First-principles data

## NiAs-type MnSb in P63/mmc
r²SCAN results
total magnetic moment per atom: 1.9 μ_B/atom
measured: saturation moment per atom = 1.75 μB

## SnMgCu2S4 in I-42m
AFQMC on cohesion (against r2SCAN) results
AFQMC correction to the cohesive energy: 0.01 eV per atom